InRuAs2 (space group P-3m1) was studied in r2SCAN+rVV10, where its volume per atom equals 19.5 Å³ per atom.
B2TeS2 (space group P-1) was studied in r2SCAN+rVV10, where its volume per atom equals 19.0 Å³ per atom.
Within r2SCAN+rVV10, wurtzite MgS (space group P63mc) is found to have a volume per atom of 22.5 Å³ per atom. Measurements on MgS (Fm-3m) find a volume of 17.61 Å³/atom (diffraction).
Within DFT (r2SCAN), Sn4Si (space group P3) is found to have a volume per atom of 31.9 Å³ per atom.
Within DFT (r2SCAN), TiSiB (space group Pmmm) is found to have a volume per atom of 11.2 Å³ per atom.
Within DFT (r2SCAN), Ni3Co3Mo (space group Imm2) is found to have a volume per atom of 11.4 Å³ per atom.
SnBiYO6 (space group P-31c) was studied in r2SCAN+rVV10, where its volume per atom equals 13.6 Å³ per atom.
Within r2SCAN+rVV10, Cr2Al (space group P-3m1) is found to have a volume per atom of 13.3 Å³ per atom.
Within DFT (r2SCAN), CaMn2As2 (space group P-3m1) is found to have a volume per atom of 21.5 Å³ per atom.
Within DFT (r2SCAN), TiCa3O5 (space group P63/mmc) is found to have a volume per atom of 13.2 Å³ per atom.
Within r2SCAN+rVV10, NiZnLa2S5 (space group Pnma) is found to have a volume per atom of 20.9 Å³ per atom.
Ti2CO2 (space group Pmmn) was studied in r2SCAN+rVV10, where its volume per atom equals 10.9 Å³ per atom.
Within DFT (r2SCAN), Ca3Sr2O5 (space group C2/m) is found to have a volume per atom of 15.2 Å³ per atom.
Zr2MgYSrN5 (space group R3m) was studied in DFT (r2SCAN), where its volume per atom equals 13.4 Å³ per atom.
TaC2O6 (space group Imma) was studied in r2SCAN+rVV10, where its volume per atom equals 12.9 Å³ per atom.
Within r2SCAN+U+rVV10, NbNiF8 (space group Cmmm) is found to have a volume per atom of 11.8 Å³ per atom.
Within r2SCAN+U, CoSrO2F (space group P-1) is found to have a volume per atom of 12.5 Å³ per atom.
Sn3GaSb (space group C2/m) was studied in r2SCAN+rVV10, where its volume per atom equals 32.3 Å³ per atom.
Within DFT (r2SCAN), IrNiMnScY (space group Pmmm) is found to have a volume per atom of 18.5 Å³ per atom.
MgPd3 (space group P63/mmc) was studied in DFT (r2SCAN), where its volume per atom equals 15.3 Å³ per atom.
Within r2SCAN+rVV10, TiY4Sb5 (space group P-3m1) is found to have a volume per atom of 28.0 Å³ per atom.
Within r2SCAN+rVV10, Cu2Ge2MoTe5 (space group P-1) is found to have a volume per atom of 25.0 Å³ per atom.
Within r2SCAN+rVV10, LaZnSiSb (space group P-3m1) is found to have a volume per atom of 24.2 Å³ per atom.
AlCO2N (space group C2/c) was studied in DFT (r2SCAN), where its volume per atom equals 8.4 Å³ per atom.